DFT results

According to rev-vdW-DF2, LiAuH2S2 in Pm has a mean electron mass of 0.24 m_e.
At the r2SCAN meta-GGA level, D019 WCo3 in P6_3/mmc, #194 (AFM, alternating (0001) planes) shows a computed band gap of 0.0 eV.
At the HSE06+D3(BJ) level, triclinic C6H12Se2 in P-1, #2 shows a computed smallest direct gap of 2.868 eV.
At the MACE-MPA-0 (machine-learned potential) level, rhombohedral scandium oxyfluoride (ScOF) in R-3m, #166 shows a volume of 11 Å³/atom. In experiments on ScOF (P21/c), the volume is 11.46 Å³/atom (diffraction).
At the AM05 level, rhombohedral Pd3AuSn2Sb6 in R-3, #148 shows a density of states within about 0.4 eV of the Fermi level of 0.465 states/eV per atom.
At the r2SCAN meta-GGA level, monoclinic KRbCd2Ir2Cl12 in C2, #5 (remark: doubtful) shows a hole mass (harmonic mean over directions) of 3.053 m_e.
According to DFT (PBEsol), orthorhombic Sr4GaSi3 in Pmm2, #25 (ε_[001] = +0.5%, uniaxial) has a volume of 28 Å³/atom.
According to RS-DDH, rhombohedral Ga4BP5 in R3m, #160 has a computed smallest direct gap of 1.300 eV.
At the r2SCAN+D3(BJ) level, C20H16Br2 in P-1 (+0.8% biaxial strain in the (001) plane) shows a volume of 10 Å³/atom. In the lab, unstrained C20H16Br2 (P-1) shows a volume of 10.60 Å³/atom (133 K, diffraction).
At the r2SCAN meta-GGA level, Ti3InN in Pm-3m shows a computed band gap of 0.0 eV.
According to HSE06 hybrid DFT, tetragonal NaBaCdAs in P4/nmm, #129 has an energy of formation of -0.5 eV/atom.
At the DFT-LDA level, hexagonal LiICl2 in P6_3/mmc, #194 shows a computed band gap of 0.2 eV.
At the DFT (PBEsol) level, monoclinic Cu4ZnSn in C2/m, #12 shows a density of states within about 0.2 eV of the Fermi level of 0.256 states/eV per atom.
At the optB88-vdW level, rhombohedral Hf3Co8Au in R3m, #160 shows a net moment of 0.5 μB/atom.
According to vdW-DF-cx, monoclinic KHCl2 in P2_1/m, #11 has a volume of 26 Å³/atom.
According to DFT (PBEsol), monoclinic Pr2MnIr2 in C2/m, #12 has a net moment of 0.8 μB/atom.